First-principles data

C1 Ni2 V4 in Fd-3m, No. 227 by PBE => total magnetic moment per atom 0.0 Bohr magnetons per atom
cubic double perovskite strontium nickel molybdate, +2% equibiaxial strain in (001) by PBEsol => total magnetic moment per atom 0.2 Bohr magnetons per atom
manganic chloride in R3, No. 146 by LDA => total magnetic moment per atom 0.2 Bohr magnetons per atom
TaCrN2 in P-6 by LAK => total magnetic moment per atom 0.4 Bohr magnetons per atom
Gd1 Li5 O4 in Pmmn, No. 59 by PBE+U => total magnetic moment per atom 0.7 Bohr magnetons per atom
Ag3 Ir2 Li1 O6 in C2/m, No. 12, uniaxial [010] strain of -1% by PBE => total magnetic moment per atom 0.2 Bohr magnetons per atom
Cr1 O8 Ta2 Zn2 in C2/c, No. 15 by r2SCAN => total magnetic moment per atom 0.0 Bohr magnetons per atom
CoSi in P4/mmm by LDA (VWN) => total magnetic moment per atom 0.1 Bohr magnetons per atom
quadruple perovskite LaMn7O12 in C2/m, No. 12 by r2SCAN => total magnetic moment per atom 1.4 Bohr magnetons per atom; vs experimental value: net moment = 0.2 μB/atom (a remanent moment, at a low temperature, by magnetisation measurements, on a polycrystal)
gadolinium oxide bromide in P4/nmm, No. 129, -1% equibiaxial strain in (001) by PBE+D3(BJ) => total magnetic moment per atom 2.3 Bohr magnetons per atom
fcc cobalt metal by LDA => total magnetic moment per atom 1.6 Bohr magnetons per atom; vs experimental value: saturation moment per atom = 1.7 μB (fcc, bulk phase value)
cobalt monoaluminide in R-3m, No. 166 by LDA => total magnetic moment per atom 0.2 Bohr magnetons per atom